How well do first-principles methods describe C5H6N4O3 (P21/c)?

### Volume
| source | value | notes |
|---|---|---|
| expt. | 8.87 Å³/atom | 120 K, diffraction |
| r2SCAN+rVV10 | 8.5 Å³/atom | calculated |